First-principles data

GaN, potassium substitutional on gallium (K<sub>Ga</sub>), spin state with total moment 1 μB for defect charge +1 and 2 μB for defect charge 0 by HISS (remark: the spin is unsure; may be a broken-symmetry spin state; other motions may carry the capture; such barriers missed their lab check, and real ones can be far lower) => Marcus capture barrier (electron capture at charge +1) 1.61 eV
InGaZnO<sub>4</sub> (space group P2/m), complex of a silicon substitutional on gallium and a gallium vacancy (Si<sub>Ga</sub>–V<sub>Ga</sub>), Ga and Zn ordered in rows, charge -1, spin 1/2, about C1 symmetry, nucleus: Zn with 4 O at 1.97 to 2.00 Å, 2.0 Å from the atom with the most spin by DFT-HSE06 (remark: this charge is never the stable one; the isotropic part lacks core polarization) => principal ⁶⁷Zn hyperfine value (smallest in size) -14.0 MHz, principal ⁶⁷Zn hyperfine value (middle in size) -14.9 MHz, principal ⁶⁷Zn hyperfine value (largest in size) -18.1 MHz
VCp2 adsorbed on bare Cu(111), undissociated, 1.14 molecules/nm² by vdW-DF2 (remark: the same calculation in r2SCAN+rVV10 missed its lab check) => adsorption energy (negative if bound) -0.47 eV
HCN adsorbed on Al/Ni-terminated NiAl(110) precovered with 7.5 Al(CH3) per nm², 0.94 nm² cell by rev-vdW-DF2 (remark: an adsorbed state may be short-lived) => shortest bond from adsorbate C to surface Al 2.07 Å, shortest bond from adsorbate C to surface Ni 2.10 Å, shortest bond from adsorbate N to surface Al 1.86 Å, shortest bond from adsorbate N to surface Ni 2.11 Å, C-H bond length within the adsorbate 1.11 Å, C-N bond length within the adsorbate 1.34 Å
the reaction HCN* → CH* + N* on Si-terminated Mo5Si3(110) by rev-vdW-DF2 (remark: this method missed its lab check) => activation barrier from the adsorbed reactant 0.82 eV, energy of the transition state relative to the gas-phase reactant -0.83 eV
surface reaction MoO<sub>2</sub>Br<sub>2</sub>(ads) + SiI<sub>3</sub>(ads) → MoO<sub>2</sub>Br(ads) + SiBrI<sub>3</sub>(ads) on Si-terminated Mo<sub>3</sub>Si(110) by r2SCAN+rVV10//rev-vdW-DF2 (remark: the same calculation in rev-vdW-DF2 missed its lab check; a much lower path may exist; only an estimate, as no saddle converged) => activation barrier from the separately adsorbed reactants 1.26 eV
β-phase Si<sub>3</sub>N<sub>4</sub> (0001) surface functionalized with NH<sub>2</sub> at 6.0 groups/nm² and NH at 6.0 groups/nm², etch step (*N)2(*NH)Ti(NH2) + HF(g) + H2O(g) → (*N)2(*NH)TiF + H2O(g) + NH3(g) (HF replacing NH2, with H2O as the proton's relay; Ti in place of the reacting Si atom), 1.50 nm² surface cell by RPBE//r2SCAN+rVV10 (remark: not checked against measurements) => co-adsorption energy of both molecules before reaction (negative if bound) -0.73 eV, reaction energy (from the separated reactants to the separated products) -1.47 eV, reaction energy (from the separated reactants to the adsorbed products, before desorption) -1.68 eV, desorption energy of both gaseous products 0.20 eV
the gas-phase dissociative electron attachment e⁻ + Nb(NtBu)F3 → Nb(NtBu)F2⁻ + F by r2SCAN-D4//ωB97X-D3(BJ) (remark: not checked against measurements) => thermochemical threshold energy at 0 K 5.20 eV
oxidative addition PtCl2(CO)2(g) + SiH4(g) → PtH(SiH3)Cl2(CO)2(g) by r2SCAN-D4//ωB97X-D3(BJ) (remark: the same calculation in ωB97M-V missed its lab check on transition metals' reaction enthalpies) => reaction enthalpy at 298 K 32.0 kJ/mol
a free-standing (111) film of 3 cation layers cut from monoclinic (P21/c) HfO2, with 4 H2O taken up on each face per 49 Å² cell by HSE06 on r2SCAN+rVV10 geometries (remark: not checked against measurements) => energy relative to the bulk monoclinic (P21/c) phase and free H2O at 0 K -39.2 meV per cation
LuPdIn (space group P-62m) by RPBE => lattice constant a 7.782 Å, lattice constant c 3.7774 Å [experiment: a = 7.62, c = 3.692 Å (room-temperature powder XRD)]
Al<sub>3</sub>Li (space group Pm-3m), interstitial oxygen atom (O<sub>i</sub>) by r2SCAN + defect scattering theory (remark: not checked against measurements) => residual resistivity in the dilute limit 7.19 μΩ cm per at.%
MoP (space group P-6m2), (11-20) top surface, current in that plane and perpendicular to [0001], single crystal with fully diffuse surfaces by r2SCAN + a Boltzmann size-effect model (remark: not checked against measurements; its bulk resistivity comes from a calculation that missed its lab check) => thin-film resistivity at 295 K (5 nm thick) 24.9 μΩ cm, thin-film resistivity at 295 K (10 nm thick) 18.8 μΩ cm, thin-film resistivity at 295 K (20 nm thick) 15.5 μΩ cm
SiO<sub>2</sub> (amorphous, dried, strained and exposed Si, free OH: 1.4/nm²), C atom (in C5H7O2; bonded to O and 2 C; one of 2 alike) of reacted acetylacetone (enol) (split into C5H7O2 (on Si) and H (on O)), adsorbate coverage of 0.69 per nm² by r2SCAN ΔSCF on r2SCAN+rVV10 geometries (remark: not checked against measurements; one small patch, and a learned potential made the glass; the surface is metastable, as it has a lower form; other products may be lower) => initial-state part of the C 1s shift (relative to C bonded to O and 2 C in gaseous Hacac, 1.25, 1.43 and 1.50 Å from its heavy neighbours) 1.77 eV
gaseous WCl4(NH2), name: amidotetrachlorotungsten by PBE0-D3(BJ)//ωB97X-D3(BJ) (remark: not checked against measurements) => vertical ionization energy 8.47 eV, adiabatic ionization energy 8.28 eV, vertical electron affinity 2.65 eV, adiabatic electron affinity 2.86 eV, anion vertical detachment energy 3.12 eV
the aqueous equilibrium [Co(H2O)6]³⁺ + C2H7NO ⇌ [Co(C2H7NO)(H2O)4]³⁺ + 2 H2O, ligand, in any protonation state: ethanolamine by PBE0-D3(BJ)/SMD//B3LYP-D4 with 12 explicit outer waters (remark: the same calculation in ωB97M-V/SMD missed its lab check; the method's mean absolute error on like measurements is 2.2 log units) => log10 of the binding constant at 25 °C 12.6
vitreous Si<sub>4</sub>O<sub>5</sub>N<sub>2</sub>, one CO2 molecule, guest stationary in the most stable position of one cell, its centre 2.58 Å from the nearest atom of the empty glass, nearest guest–host pair C–O at 2.68 Å by r2SCAN+rVV10 (remark: a learned potential made the glass; for the intact gas, which may also react with the glass) => harmonic wavenumber of the guest with the glass held still (highest mode) 2420 cm-1, harmonic wavenumber of the guest with the glass held still (2nd highest mode) 1360 cm-1, harmonic wavenumber of the guest with the glass held still (3rd highest mode) 630 cm-1, harmonic wavenumber of the guest with the glass held still (4th highest mode) 620 cm-1, harmonic wavenumber of the guest with the glass held still (5th highest mode) 190 cm-1, harmonic wavenumber of the guest with the glass held still (6th highest mode) 160 cm-1
pristine β-Ga<sub>2</sub>O<sub>3</sub>(010), top Ga atom (originally bonded to 3 O) carrying 1 SCH3 (the surface has 1 H on its O atoms), 1.37 nm² surface cell by r2SCAN+rVV10 (remark: the surface is metastable, as it has a lower form) => Bader charge of the Ga atom 1.81 e, total Bader charge of the ligands -0.34 e, outward displacement of the Ga atom 0.37 Å, length of the Ga atom's shortest bond to the surface 1.78 Å, number of the Ga atom's remaining bonds to the surface 3
the first intermediate in the aqueous cleavage of the Si-N bond of Si(NH2)3-NH2 (a cluster model of silicon nitride) by H3PO4 with H3O⁺, 3 further explicit waters, etchant at 1 mol/L, its parts already together, associative path; at this point: adduct by B3LYP-D4/C-PCM => Si-N distance (bond to the leaving group) 1.941 Å, Si-O distance (new bond) 1.844 Å, angle between the new bond and the bond to the leaving group 177 degrees
TiSi (space group Pnma), free-standing 0.59 nm diameter [100] nanowire, 12 atoms per repeat, as Ti6Si6 by RPBE on rescaled r2SCAN geometries (remark: partly reconstructed from the ideal cut) => density of states at the Fermi level (broadened, with the Fermi level inside its gap) 0.120 states/(eV atom)
In-Ga-Zn oxide (amorphous, 3:1:2 metal atomic ratio), In atom (bonded to 6 O; 3.81 Å from the defect) at an O vacancy holding one H (charge +1; as H on metal; the missing O was bonded to 2 In, 1 Ga and 1 Zn; nearest metals Zn at 2.0 Å, In at 2.1 Å, Ga at 2.3 Å, In at 2.5 Å and Zn at 3.2 Å) by HSE06 on r2SCAN geometries (remark: such values missed their lab check, which had only other elements; a learned potential made the glass) => quadrupole coupling C_Q of ¹¹⁵In -144 MHz
gas-phase reaction C6H5NH2 + cyclo[OSiH2OSiH2] → C6H5NHSiH2OSiH2OH, second reactant: a molecular model of a siloxane ring of two Si; surface modeled: silica by PW6B95-D3(BJ)//ωB97X-D3(BJ) (remark: not checked against measurements) => activation enthalpy at 298 K (from separated reactants, singlet path) 45.8 kJ/mol
aqueous-phase H<sub>2</sub>SO<sub>4</sub> attack cleaving the Ti–N linkage of the Ti(OH)<sub>3</sub>-NHTi(OH)<sub>3</sub> cluster representing an oxidized titanium nitride surface, 3 further explicit waters, etchant at 1 mol/L, its parts already together, a second alternative to the lowest path found, a path on which the metal first binds the new group by LC-ωPBE-D3(BJ)/SMD//B3LYP-D4 (remark: this method missed its lab check; the metal has fewer neighbors than in many solids, so may react far more easily than its film; the metal may hold too few waters; ωB97M-V's barriers on metals are below measured ones; forms with a further bridge, which can be much lower, were left out) => Gibbs energy barrier at 25 °C (largest rise from the reactants or any minimum reached first) 51.7 kJ/mol
amorphous In-Ga-Zn oxide (In:Ga:Zn = 4:2:3), In atom (bonded to 5 O; 3.17 Å from the defect) at interstitial H (charge +1; as a hydroxyl; nearest metals Zn at 2.3 Å, Zn at 2.4 Å, Zn at 2.8 Å, In at 2.9 Å and Zn at 2.9 Å) by LAK on r2SCAN geometries (remark: such values missed their lab check, which had only other elements; a learned potential made the glass) => quadrupole coupling C_Q of ¹¹⁵In 231 MHz
SrF2(111), reaction Sr* + 2 F* + Hacac(g) → Sr vacancy + SrF(acac)(g) + HF(g) at a top Sr atom (originally bonded to 7 F), 1.29 nm² cell by RPBE//r2SCAN+rVV10 (remark: r2SCAN+rVV10 missed its lab check on which materials etch) => overall reaction energy per atom removed 4.69 eV
the reaction Rh(CH2CHCH2)(CO)2(g) + 3 O3(g) → Rh(s) + 5/6 CH3CHCH2(g) + 5/2 CO2(g) + 3 O2(g) by CCSD(T) with measured sublimation enthalpies => reaction enthalpy at 298 K -12.39 eV
TiAl<sub>3</sub> (space group I4/mmm), interstitial fluorine atom (F<sub>i</sub>), at 1 bar F<sub>2</sub>, assuming no compound formation by DFT-r2SCAN (remark: not checked against measurements; beyond the dilute limit, so only a formal value) => log10 of the solubility in F atoms per host atom (100 °C) 15.2, log10 of the solubility in F atoms per host atom (400 °C) 6.7, log10 of the solubility in F atoms per host atom (800 °C) 2.8
pseudomorphic Nb on bare TiN(100), 2 monolayers by r2SCAN+rVV10 => work function 4.39 eV, shortest distance from the first layer to substrate N 2.16 Å, Bader charge per atom of the first layer 0.36 e, magnitude of the top layer's Hirshfeld spin moment per atom 0.00 μB, top layer's d-band centre relative to the Fermi level 0.78 eV
CH3 adsorbed on Si-terminated C54-TiSi2(111) by optB88-vdW//rev-vdW-DF2 (remark: the same calculation in rev-vdW-DF2 missed its lab check on binding energies) => harmonic free energy of adsorption at 10 Pa (200 °C) -0.86 eV, harmonic free energy of adsorption at 10 Pa (300 °C) -0.62 eV, harmonic free energy of adsorption at 10 Pa (400 °C) -0.38 eV
(0001) face of 4H-SiC with each surface silicon capped by a single hydrogen atom, band of the antisymmetric Si-C stretch of CH3 bonded to Si (mixed with the rock of CH3 bonded to Si; 2 modes per cell) at the reacting site after the step Si-H* + SiMe3(NMe2) → Si-SiMe3* + HNMe2, cell area 1.0 nm² by rev-vdW-DF2 (remark: the product may have lower forms) => mean length of the stretching bonds 1.894 Å
aqueous cleavage of the Ge-H bond of GeH(GeH3)2-H (a cluster model of germanium) by HO2⁻ (keeping its O-O bond), 3 additional explicit water molecules, 1 M etchant, direct pathway without an adduct, not the lowest path found by ωB97M-V/SMD//B3LYP-D4 (remark: this method missed its lab check; ωB97M-V's barriers for Ge and SiGe are far above those from measured etch rates) => Gibbs energy barrier at 25 °C (largest rise from the reactants or any minimum reached first) 134.2 kJ/mol
NbCl5 adsorbed on hydroxylated α-Al2O3(0001), with 15.3 bridging OH per nm², coverage 0.73 per nm², intact by ωB97M-V//r2SCAN+rVV10 (remark: not checked against measurements; a bond of the surface opens) => adsorption energy (negative if bound) -1.26 eV